We ran PET-OMat-S (machine-learned potential) on Ge2SeTe [I-42d] and found that its V/N is 33.0 A^3/atom.
We ran PET-OMat-S (machine-learned potential) on Sc2NiZnSi2 [Pmm2] and found that its bulk modulus K is 105 GPa.
We ran GGA-PBEsol on monoclinic InGaPoSe₂ [Cc] and found that its lowest zone-center optical phonon frequency (negative if imaginary) is 29.44 cm-1.
When MgTiZnPt [F-43m] is calculated with r²SCAN, the V/N is 15.5 A^3/atom.
We ran r²SCAN on rhombohedral Zr₃N₂ [R-3m] (at 1.5 GPa) (remark: doubtful: the average over energy may be far from the value at the Fermi level itself, and can even change the other way) and found that its density of states within about 0.2 eV of the Fermi energy is 0.425 states/eV per atom.
We ran PET-OMAD-S+D3(BJ) (machine-learned potential) on gamma-InSe and found that its lowest zone-center optical phonon frequency (negative if imaginary) is 30.48 cm-1.
We ran GGA-PBEsol on stannite Cu₂ZnSiTe₄ and found that its formation energy from the elements is -0.14 eV/atom.
We ran BEEF-vdW on monoclinic Ni₄Au [C2/m] and found that its total magnetic moment per atom is 0.50 μB/atom.
We ran rev-vdW-DF2 on orthorhombic AgGaSTe [I2₁2₁2₁] and found that its calculated band gap is 0.32 eV.
We ran CHGNet 0.3.0 (machine-learned potential) on zinc-blende AlAs [F-43m] (+3% uniaxial strain along [110]) and found that its elastic strain energy is 1.235 meV atom⁻¹ and its uniaxial stress (+ tensile, − compressive) is 0.567 GPa.
We ran EAM (force field) on orthorhombic TiAg [Pmma] and found that its V/N is 17.7 A^3/atom. Measurements on TiAg (P4/mmm) find a volume of 17.17 Å³/atom (diffraction).
When orthorhombic La₂GaSn [Amm2] (on the lattice of Sr2GaSn) is calculated with GGA-PBEsol, the calculated band gap is 0.00 eV.
We ran HSE on trigonal Sc₂Te [P-3m1] and found that its density of states within about 0.2 eV of the Fermi energy is 1.105 states/eV per atom and its average electron speed at the Fermi level is 2.647 10⁵ m/s.
When VWO5 [Amm2] is calculated with HSE, the total magnetic moment per atom is 0.14 μB/atom.
When trigonal Al₃As₂P [P3m1] is calculated with GGA-PBEsol (remark: without LO-TO splitting), the top zone-centre optical mode is 427 cm-1.
When orthorhombic W₂NbCN₂ [Imm2] is calculated with PBEsol+DMFT, the long-time d-shell moment in the paramagnet (maximum over sites) is 0.000 μB, the max. instantaneous d moment is 1.597 μB and the m*/m_band is 1.013.
We ran HSE on tetragonal ZnHfN₂ [I-42d] and found that its calculated band gap is 3.10 eV.
We ran GGA-PBEsol on tetragonal HfGeSe₄ [I4₁/a] (remark: without LO-TO splitting) and found that its top zone-centre optical mode is 248 cm-1.
When cubic LaAuCu₄ [F-43m] is calculated with PET-OMat-S (machine-learned potential) (remark: without LO-TO splitting), the top zone-centre optical mode is 234 cm-1.
We ran HSE on vacancy-ordered double perovskite Cs₂SnBr₆ and found that its calculated band gap is 2.73 eV.
When rhombohedral HfTiBS [R3m] is calculated with r2SCAN+rVV10, the calculated band gap is 0.00 eV.
When orthorhombic Cs₃Au₂I [Immm] (-2% uniaxial strain along [001]) is calculated with DFT-LDA, the calculated minimum vertical band gap is 2.717 eV.
When monoclinic NaAuBaTeSe [P2] is calculated with r²SCAN, the volumetric mass density is 5.670 g/cm³, the mean nearest-neighbour (NN) spacing is 2.757 angstrom, the unit-cell parameter a is 7.706 angstrom, the lattice parameter b is 5.181 angstrom, the c is 8.601 angstrom and the conventional unit cell angle β is 105.9 deg.
We ran v2-sregTM on triclinic Ta₄Mn [P-1] and found that its density of states within about 0.4 eV of the Fermi energy is 0.804 states/eV per atom.